Calculated properties

Formula & Symmetry & Case & Method & Remark & Highest phonon wavenumber at q = 0 (without LO–TO splitting) [cm-1] & expt. \\
\hline
SnGeC14 & P-42m & - & GFN1-xTB (tight binding) & without LO-TO splitting & 1298 & - \\
CdCl$_{2}$ & Pnnm & constrained to the CaCl$_{2}$ lattice & GGA-PBEsol & without LO-TO splitting & 240 & - \\
ordered Cs$_{0.5}$Na$_{0.5}$F & R$\bar{3}$m & under biaxial strain of +0.5% in the (0001) plane & GGA-PBE & without LO-TO splitting & 252 & - \\
hcp Cu & P6$_{3}$/mmc & under biaxial strain of +1.2% in the (11$\bar{2}$0) plane & GGA-PBE & without LO-TO splitting & 240 & - \\
PbCa$_{2}$F$_{6}$ & P$\bar{3}$m1 & - & GGA-PBEsol & without LO-TO splitting & 388 & - \\
In$_{3}$GaAs$_{2}$Sb$_{2}$ & P$\bar{4}$m2 & - & PBEsol+D3 & without LO-TO splitting & 223 & - \\
SnSSe & P-3m1 & +1% biaxial strain in the (0001) plane & PBE+D3(BJ) & without LO-TO splitting & 314 & - \\
SbGaAlP3 & Imm2 & - & MACE-MPA-0 (machine-learned potential) & without LO-TO splitting & 402 & - \\
NbCo$_{2}$Al & P4/mmm & - & r²SCAN & without LO-TO splitting & 359 & - \\
Ca$_{4}$PBiO & I4mm & - & GGA-PBE & without LO-TO splitting & 353 & - \\
GeSSe & P3m1 & - & DFT-LDA & without LO-TO splitting & 369 & - \\
bct C & I4/mmm & - & GGA-PBEsol & without LO-TO splitting & 1326 & C (diamond, Fd-3m): highest zone-centre phonon = 1332 cm⁻¹ (single crystal, Raman) \\
ordered Sn$_{0.5}$Ge$_{0.25}$Si$_{0.25}$ & P3m1 & under biaxial strain of +0.75% in the (0001) plane & PET-OMAD-S (machine-learned potential) & without LO-TO splitting & 322 & - \\
Ta$_{2}$CoCu & P4/mmm & - & EAM (force field) & doubtful: it relaxed to a cell whose proportions differ from the given one's by over 8%; without LO-TO splitting & 250 & - \\
wurtzite InSb & - & under biaxial strain of -0.5% in the (0001) plane & PET-OMAD-S+D3(BJ) (machine-learned potential) & without LO-TO splitting & 185 & unstrained InSb (zincblende, F-43m): highest zone-centre phonon = 179.6 cm⁻¹ (300 K, polarized micro-Raman) \\
CsCuSe$_{2}$ & Cmcm & - & DFT-LDA & without LO-TO splitting & 312 & - \\